DFT results

crystal & symmetry & case & theory & result & expt. \\
\hline
wurtzite BeSe & P63mc, hexagonal & strained +4.5% in shear between [1-100] and [11-20] & DD-r2SCANH & calculated direct gap Eg,dir 5.280 eV & unstrained BeSe (zincblende, F-43m): smallest direct gap = 5.5 eV (direct gap at zone centre) \\
trigonal Hf1 Se10 Sn4 & P-3m1, trigonal & - & hybrid DFT (HSE06) & calculated direct gap Eg,dir 1.636 eV & - \\
monoclinic Ag1 Cu1 Rb2 Se4 Zn2 & C2/m, monoclinic & uniaxially strained by -1.6% along [100] & DD-r2SCANH & calculated direct gap Eg,dir 3.396 eV & - \\
monoclinic Mg1 S2 Se4 Zn5 & Cm, monoclinic & uniaxially strained by -1% along [001] & HSE03 & calculated direct gap Eg,dir 2.567 eV & - \\
CaIrO3-type MgGeO3 & - & - & DD-r2SCANH & calculated direct gap Eg,dir 6.302 eV & MgGeO3 (Pbca): optical gap = 5.68 eV (polycrystal, 295 K, diffuse reflectance) \\
Al5P4As & I-4m2 & -1.2% uniaxial strain along [100] & DFT (r2SCAN) & calculated direct gap Eg,dir 1.908 eV & - \\
rhombohedral Bi1 Cs1 S2 & R-3m, rhombohedral & - & DD-RSH-CAM & calculated direct gap Eg,dir 2.557 eV & Bi1 Cs1 S2 (β, CsSbS2 type, P21/c): band gap = 1.43 eV \\
weberite-type La3TaO7 & Cmcm, orthorhombic & uniaxially strained by -3% along [010] & r2SCAN0+SOC & calculated direct gap Eg,dir 5.979 eV & unstrained La3TaO7 (orthorhombic weberite, Cmcm): band gap = 4.6 eV \\
hexagonal S1 Zn1 & P63mc, hexagonal & +1% strain along the [1-100] axis, no transverse cell relaxation & hybrid DFT (HSE06) & calculated direct gap Eg,dir 3.224 eV; ΔE vs. the undeformed cell 0.772 meV per atom; axial stress under uniaxial loading (tensile positive) 1.242 GPa & unstrained S1 Zn1 (sphalerite, F-43m): band gap = 3.6 eV \\
monoclinic S2 Se1 Te2 Zn5 & Cm, monoclinic & - & GW (G0W0 from r2SCAN) & calculated direct gap Eg,dir 2.264 eV & - \\
monoclinic Ge4 O9 Sr1 & C2, monoclinic & - & HISS & calculated direct gap Eg,dir 6.342 eV; Voigt–Reuss–Hill shear modulus 62.12 GPa; Young's modulus E in the Hill approximation 161.5 GPa; Voigt-Reuss-Hill Poisson ratio ν_VRH 0.300; polycrystalline longitudinal sound velocity 6.589 km s⁻¹; vt (polycrystal) 3.523 km s⁻¹ & - \\
tetragonal N2 Si1 Sr1 & I-42d, tetragonal & at the lattice parameters of SrGeN2 & hybrid DFT (HSE06) & calculated direct gap Eg,dir 4.333 eV & unstrained N2 Si1 Sr1 (P21/c): optical gap = 4.2 eV (roughly, at an unstated temperature) \\